Computed values

* ordered W0.25Mo0.75Se0.5Te1.5 in Imm2, No. 44, antimony incorporated on the selenium sublattice, 1 out of 4: PET-OMat-S (machine-learned potential) (remark: doubtful: it includes the strain energy of another functional's geometry) substitution energy 1.52 eV
* WMoN2 in Imm2, (100) surface, 5.7 Å film: GGA-PBEsol mean distance to the nearest neighbour 2.079 Å, distance between the film's outermost nuclei 4.148 Å, shortest distance between two atoms 2.037 Å
* HfTiSi2 in Pmn21, (100) surface, 7.4 Å film: GGA-PBE density of states within about 0.2 eV of the Fermi level 0.591 states/eV per atom
* CsGaS2-mC16 in C2/c: r²SCAN lattice constant a 7.497 Å, lattice constant b 12.33 Å, lattice constant c 5.923 Å, density 3.514 g/cm³, mean distance to the nearest neighbour 2.638 Å, mean distance from Cs to its 8 nearest neighbours 3.725 Å; vs experimental value: a = 10.622, b = 10.616, c = 16.17 Å (powder, X-ray diffraction, on the paper's own axes)
* SrNi2Ge2 in I4/mmm, No. 139, (100) slab, 6.3-Å-thick slab: PET-OMat-S (machine-learned potential) surface energy 0.93 J/m2
* TeSe2 in C2, No. 5: GGA-PBE volume 29.5 Å³/atom
* Mo in Im-3m, (110) surface, 15.4 Å film: spline MEAM (force field) surface energy 2.62 J/m2; vs experimental value: Mo (bcc, Im-3m): mean surface energy = 2.2 J/m²
* LiOH in P4/nmm, No. 129, two-dimensional structure, thickness of 3 layers: PBE+D3(BJ) electron affinity 1.05 eV
* ordered Ga0.5Al0.5BN2 in P3m1, No. 156: GGA-PBE lattice constant a 2.886 Å, lattice constant c 9.505 Å
* WSTe in R3m: HSE calculated band gap 0.96 eV
* tetragonal SnF2, (001) slab, 6.2-Å-thick slab: HSE06@PBE calculated smallest direct gap 4.215 eV
* HfZrP2Cl2 in Pm, sheet, 2 layers: GGA-PBE (remark: doubtful) ionization energy 6.78 eV
* beta-Si3N4 in P63/m, Bi substituting for Si, 1 in 12: GGA-PBE lattice constant a 7.811 Å, lattice constant c 2.993 Å, mean distance from the doped site to its 4 nearest neighbours 2.128 Å, change in volume per atom 6.190 %
* ScSbSe2Te in R3m: PBE+D3(BJ) calculated smallest direct gap 0.627 eV
* SrHfO3 in Cmcm, N substituting for O (site 3 of 3), 8.33% N: r²SCAN calculated widest gap near the Fermi level 2.066 eV, calculated gap between filled and empty levels 0.591 eV; vs experimental value: undoped SrHfO3 (cubic perovskite, Pm-3m): band gap = 6.1 eV
* YInHf2O7 in C2, No. 5: SevenNet-0 (machine-learned potential) volume 16.0 Å³/atom
* SnSiC2 in P-4m2: MS2 calculated widest gap near the Fermi level 1.224 eV, calculated gap between filled and empty levels 1.224 eV
* GaS, neutral vacancy on the gallium sublattice in a sheet, supercell size: 36 atoms: GGA-PBEsol calculated widest gap near the Fermi level 2.024 eV, calculated gap between filled and empty levels 0.118 eV
* FeSi-type AuBe, (001) slab, 7.0-Å-thick slab: PBE+SOC density of states within about 0.2 eV of the Fermi level 0.306 states/eV per atom
* rock-salt ZrC in Fm-3m, (001) surface, 4.7 Å film: GGA-PBE work function 3.12 eV; vs experimental value: ZrC (Fm-3m): work function = 3.8 eV
* BaMnAu2 in P4/mmm, No. 123: GGA-PBEsol volume 21.8 Å³/atom
* ordered Sn0.5Ge0.5Sb2Te4 in P2/m, No. 10, two-dimensional structure, layer count 1: LDA ionization energy 4.79 eV
* LaNdO3 in P3m1, No. 156: rSCAN (remark: doubtful: it includes the strain energy of another functional's geometry) formation energy -3.70 eV/atom
* SiP, sheet: HSE06@PBE ionization energy 6.14 eV
* VIr3 in Pm-3m, No. 221, (111) slab, 11.0-Å-thick slab: r²SCAN calculated band gap 0.00 eV
* PbAlGaO4 in Cc, No. 9: r²SCAN (remark: doubtful: it includes the strain energy of another functional's geometry) energy of mixing from PbGa2O4 and PbAl2O4 in the Ama2 structure 4.836 meV/atom
* Si4H, two-dimensional structure, Br substituted for the outermost H atoms: GGA-PBEsol mean distance to the nearest neighbour 2.302 Å, height between the outermost atoms 14.62 Å, distance from a replaced site to the nearest atom of the rest of the film 2.229 Å
* InBiBr6, two-dimensional structure: GGA-PBEsol electron affinity 4.16 eV
* MgSiP2 in Pna21, No. 33, (010) slab, 12.1-Å-thick slab: HSE electron affinity 3.71 eV
* GeSiSO3 in P1, No. 1: GGA-PBE mean electron effective mass 0.56 m_e
* NaNbO3 in R3c, No. 161, (11-20) slab, 8.1-Å-thick slab: MACE-MPA-0 (machine-learned potential) surface energy 0.83 J/m2
* Re3Ni, (0001)-oriented film, with a thickness of about 9 Å: GGA-PBE density of states within about 0.2 eV of the Fermi level 0.622 states/eV per atom